Simulation summary

When Ga6PAs5 (P3m1) is calculated with r2SCAN, the computed direct band gap is 1.111 eV.
We ran LDA on InScAsCl (R3m) and found that its computed direct band gap is 1.470 eV.
We ran LDA on InGa5N6 (Cm) and found that its computed direct band gap is 1.341 eV.
We ran PBEsol on rocksalt calcium telluride and found that its computed direct band gap is 2.520 eV.
We ran HSE03 on boron nitride (BN) (Fmm2) and found that its computed direct band gap is 5.643 eV. As measured, BN (hexagonal (h-BN), P63/mmc) has a smallest direct gap of 6.4 eV (film, 300 K, photocurrent spectroscopy).
We ran PBE on strontium aluminum tantalate (Sr₂AlTaO₆) (P4/mmm) and found that its computed direct band gap is 1.764 eV.
We ran GW (G0W0 from PBE) on NaLiSe (F4̄3m) ((001)-plane biaxial strain: -0.75%) and found that its computed direct band gap is 4.115 eV.
When rocksalt lithium chloride ((001)-plane biaxial strain: +1%) is calculated with HSE06, the computed direct band gap is 7.874 eV. In the lab, unstrained LiCl (Fm-3m) shows an optical gap of 8.6 eV (lowest absorption peak).
We ran HSE06 on WMo3O12 (Pm) and found that its computed direct band gap is 3.585 eV.
We ran HSE06@PBE on calcium tin oxide (CaSnO₃) (R3̄) (+0.5% axial strain in the [0001] direction) and found that its computed direct band gap is 4.988 eV.
When PbZn5S6 (P3m1) (on the lattice of CdZn5S6) is calculated with revPBE, the computed direct band gap is 1.624 eV.
We ran HSE06 on MoSSe (P-6m2) (-0.8% biaxial strain in the (0001) plane) and found that its computed direct band gap is 1.365 eV.
When GaAlAs2 (P3m1) (at 1 GPa) is calculated with MS2, the computed direct band gap is 1.325 eV.
We ran HSE03 on 4H-ZnS (P63mc) (+1.6% biaxial strain in the (0001) plane) and found that its computed direct band gap is 3.135 eV. In experiments on unstrained ZnS (4H, P63mc), the band gap is 3.85 eV.
When ordered Si₀.₅Ge₀.₅ (R3̄m) ((0001)-plane biaxial strain: -0.5%) is calculated with PBE0@PBE, the computed direct band gap is 2.205 eV.
We ran GW (G0W0 from PBE) on zincblende boron phosphide (F4̄3m) and found that its computed direct band gap is 4.271 eV. When BP (F-43m) is measured, the smallest direct gap is 4.25 eV (film, photo- and electroreflectance).